LDA gives a sheet of SnPtS4 a calculated smallest direct gap of 1.639 eV.
PBEsol gives D022 niobium trialuminide [I4/mmm] ([001] axis strained by +3.6%, remaining dimensions unchanged) a mean distance to the nearest neighbour of 2.703 Å, a shortest distance from Nb to its first shell of neighbours of 2.703 Å and a longest distance from Nb to its first shell of neighbours of 2.929 Å.
PET-OMat-S+D3(BJ) (machine-learned potential) predicts that Ba3SSe2 [P-6m2] has an elastic constant C44 of 24.65 GPa.
LDA predicts that Al3P2As [Cc] (remark: doubtful: it includes the strain energy of another functional's geometry) has an energy relative to the Imm2 order of -0.390 meV/atom.
PBE+D3(BJ) gives KCuH2O2 [C2] a volume of 14.1 Å³ per atom.
r2SCAN+rVV10 gives TiSnAs2Se2 [Imm2] (remark: doubtful: it includes the strain energy of another functional's geometry) a formation energy of -0.42 eV per atom.
PET-MAD-S 1.6+D3(BJ) (machine-learned potential) predicts that SiPCl [Ima2] (remark: doubtful: it relaxed to a cell whose proportions differ from the given one's by over 8%; without LO-TO splitting) has a highest zone-center phonon frequency of 643 cm⁻¹.
PBEsol predicts that TaWMo2N2 [P2_1/m] (+1.5% uniaxial strain parallel to [100]) has a lattice constant a of 6.180 Å, a lattice constant b of 3.027 Å, a lattice constant c of 7.718 Å, a density of 13.45 g/cm³, a mean distance to the nearest neighbour of 2.139 Å and a shortest distance from W to its first shell of neighbours of 2.166 Å.
rev-vdW-DF2 gives Pb4S2SeTe [Pm] (+0.75% biaxial strain in the (100) plane) a longest distance from S to its first shell of neighbours of 3.256 Å and a strain normal to the (100) plane of -0.845 %.
LDA predicts that YCu3S3 [R-3] has a calculated band gap of 1.14 eV. Experiment gives YCu3S3 (trigonal, P-3) a band gap of 1.78 eV (conductivity).
LDA predicts that Al2PAs [P-4m2] has an elastic Debye temperature of 448.3 K.
r2SCAN+D3(BJ) predicts that HfNbSe4 [P2/m] (at a pressure of 2 GPa) has a density of states within about 0.2 eV of the Fermi level of 0.393 states/eV per atom.
PBEsol predicts that HfSiC2 [P63mc] has a volume of 13.0 Å³ per atom.
PBE predicts that germanium has a volume of 24.2 Å³ per atom. Measurements on it find a volume of 22.64 Å³/atom (298 K, diffraction).
r²SCAN predicts that TaSiC2 [P3m1] (P3m1 ordering, 25% unlike pairs) has a density of states within about 0.4 eV of the Fermi level of 0.226 states/eV per atom.
LDA gives ZrHf3Si8 [C222] a calculated band gap of 0.00 eV.
LDA gives orthorhombic tridymite (silicon dioxide) [C222_1] (-1% uniaxial strain parallel to [010]) (remark: doubtful) a hole mass (harmonic mean over directions) of 2.215 m_e.
PBEsol gives FeCoO2 [P2/m] (under biaxial strain of -1.5% in the (100) plane) a calculated band gap of 0.00 eV.
SevenNet-l3i5+D3(BJ) (machine-learned potential) predicts that Ga6SeS5 [Cm] (under biaxial strain of +3% in the (100) plane) has an energy relative to the unstrained cell of 6.369 meV/atom and a mean in-plane stress, positive in tension of 1.494 GPa.
r²SCAN predicts that hafnium germanate [R-3m] (lattice fixed to that of HfZrO4) has a hole mass (harmonic mean over directions) of 0.998 m_e.
rev-vdW-DF2 gives Cu3GeO4 [Cm] (at a pressure of 12 GPa) (remark: doubtful) a lattice constant c of 8.951 Å and a shortest distance from Ge to its first shell of neighbours of 1.940 Å.
PBEsol gives WC-type tungsten mononitride a volume of 10.1 Å³ per atom. Measurements on it find a volume of 10.23 Å³/atom (diffraction).
PBE gives spinel tricobalt tetraoxide ([001] axis strained by +1.5%, remaining dimensions unchanged) (remark: doubtful) a mean distance to the nearest neighbour of 1.902 Å, a shortest distance from Co to its first shell of neighbours of 1.888 Å and a longest distance from Co to its first shell of neighbours of 1.945 Å.
PBEsol predicts that PtNi3Si2 [P-3m1] has a density of states within about 0.2 eV of the Fermi level of 0.554 states/eV per atom.
LDA predicts that ZrTiGe2 [Amm2] (+2% (001) biaxial strain, out-of-plane dimension fixed) has a density of states within about 0.2 eV of the Fermi level of 0.459 states/eV per atom, an energy relative to the unstrained cell of 13.05 meV/atom and a mean in-plane stress, positive in tension of 6.484 GPa.
PBEsol predicts that Mg3MnO4 [C2/m] has a mean electron effective mass of 0.34 electron masses.
PET-OMat-S (machine-learned potential) predicts that ScSbO4 [Cmmm] has a volume of 12.3 Å³ per atom.
PBEsol predicts that Ca3Zr3Sn2C2 [P-4m2] (-1% biaxial strain in the (100) plane) has a lattice constant c of 9.276 Å, a density of 5.381 g/cm³, a mean distance to the nearest neighbour of 2.484 Å, a shortest distance from C to its first shell of neighbours of 2.197 Å, a longest distance from C to its first shell of neighbours of 2.440 Å and a strain normal to the (100) plane of 0.411 %.
PBEsol gives ScAlO3 [C2/m] (-0.8% biaxial strain in the (001) plane) a static dielectric constant of 11.8.
PBEsol gives Cs2NaInI6 [P4/mmm] (at a pressure of 1 GPa) a change in volume of -6.015 %.
PBEsol predicts that NaLiBa2Sb2 [P-62m] (remark: doubtful: it includes the strain energy of another functional's geometry) has a formation energy of -0.88 eV per atom.
MACE-MPA-0 (machine-learned potential) predicts that MgCdZn2S4 [P3m1] (under biaxial strain of +0.5% in the (0001) plane) has a volume of 22.6 Å³ per atom.